With DFT (PBEsol), we obtain for ZrSiC2 (P3m1) a hole mass (harmonic mean over directions) of 0.566 m_e.
Calculations on HfSiO4 (Imm2) with DFT (r2SCAN) yield an energy of formation of -3.3 eV/atom. Experimentally, HfSiO4 (I41/amd) has a formation enthalpy of -2050 kJ/mol (powder, 298 K, drop solution calorimetry).